MgAl2GeO6 (No. 148) by r²SCAN → volume 9 Å³ per atom
Ba2Pd3Ag14 intermetallic (No. 166), (01-11) facet by r²SCAN → surface energy 0.9 J/m²
nickel stannate (No. 148) by HSE06 → energy of formation -1.6 eV per atom
Cs4PtSn9 (P63mc) by r²SCAN+rVV10 → density 4.39 g/cm³, energy above competing phases 107 meV/atom, cohesive energy 3.16 eV/atom
Pd30Zn4As (palladium zinc arsenide) (No. 12) by r²SCAN → density 11.33 g/cm³, energy above competing phases 23 meV/atom, cohesive energy 3.96 eV/atom, states at Fermi level 1.01 per eV per atom
NaTaSe2 (sodium tantalum selenide) (No. 160) by r²SCAN+rVV10 → shear modulus 49 GPa, Young's modulus 121 GPa
titanium pyroarsenate (No. 5) by HSE06 → energy of formation -1.8 eV per atom
CsNi3In5 intermetallic (No. 191) by r²SCAN+rVV10 → density 6.40 g/cm³, energy above competing phases 50 meV/atom, cohesive energy 3.39 eV/atom, states at Fermi level 0.31 per eV per atom
HgZr4N3 (mercury zirconium nitride) (No. 166), (01-15) facet by r²SCAN → surface energy 1.6 J/m²
Lu2SeS2 (No. 152), S-site Cl by the study of a defect in HSE06 (in r²SCAN+rVV10's lattice) → Cl's donor level below the conduction-band bottom, by HSE06 0.12 eV, defect's deepest level by HSE06, from the nearer band edge 0.12 eV
In3AsSe6 (No. 2) by G0W0 with spin-orbit coupling → calculated band gap 1.5 eV
zincblende mercury sulfide by r²SCAN+rVV10 → shear modulus 13 GPa, Young's modulus 36 GPa
Ge6AsN7 (No. 159) by HSE06 → net moment 0.0 μB per atom
IrCuBe4 (F-43m) by r²SCAN → shear modulus 86 GPa, Young's modulus 224 GPa
Y2CoRuGa2 intermetallic (No. 26), (011) facet by RPBE → adsorption energy of N by RPBE -0.94 eV
La2Pt2O7 (lanthanum platinum oxide) (No. 227) by r²SCAN → bulk modulus 192 GPa
Ti3W intermetallic (No. 225) by r²SCAN → bulk modulus 153 GPa
Sn2GeO6 (Pbcn), (131) surface by r²SCAN+rVV10 → surface energy 1.6 J/m²
FeAl6 intermetallic (No. 63) by r²SCAN → net moment 0.0 μB per atom
Pd2SbAs2P (P2/c) by r²SCAN → energy of formation -0.3 eV per atom
Hf3NbSi4As4 (No. 12) by r²SCAN → energy of formation -0.7 eV per atom
Cu6AgAu5 intermetallic (No. 12), (110) facet by r²SCAN → work function 4.7 eV
Ba9Ge3N10 (No. 176), compare: mixture by RPBE → volume in RPBE 23.47 Å³ per atom, formation energy in RPBE -0.342 eV per atom
NbAg intermetallic (No. 129), (103) facet by r²SCAN → work function 4.1 eV
KGd3O2NI3 (C2/m), site: Gd3 by an estimate of Ce³⁺'s light (PBEsol ΔSCF and a learned potential's force constants) → estimated Stokes shift of Ce³⁺ 0.30 eV, estimated width of each of Ce³⁺'s two emission bands at 300 K 237 meV
Ca8As2S5 (I4/mmm) by r²SCAN → density 2.68 g/cm³, energy above competing phases 128 meV/atom, cohesive energy 4.45 eV/atom, states at Fermi level 0.04 per eV per atom
WMn4Pb4 intermetallic (No. 12) by r²SCAN, with faces that a learned potential relaxed and DFT didn't → formation energy of a 5 nm particle, from slabs that a learned potential relaxed and DFT didn't 0.374 eV per atom
La2AlIrO6 (lanthanum aluminum iridium oxide) (No. 14), (112) facet by PBEsol → surface energy 1.5 J/m²
Pb2Cu2S2F3 (P4/nmm) by r²SCAN (remark: the magnetic order is undecided) → largest atomic moment 0.16 μB, magnetisation 0.05 T, size of the spin polarisation at Fermi level 50 %, lead of parallel spins over the best other order 2 meV per magnetic atom
Sc15Zr21B4C36 (No. 123) by r²SCAN → shear modulus 110 GPa, Young's modulus 275 GPa
nickel orthovanadate (No. 53) by r²SCAN+U → volume 11 Å³ per atom [experiment: Ni3V2O8 (Cmce): volume = 10.70 Å³/atom (299 K, diffraction)]
Sc2Zr2C2NHF (R3m) by r²SCAN → net moment 0.0 μB per atom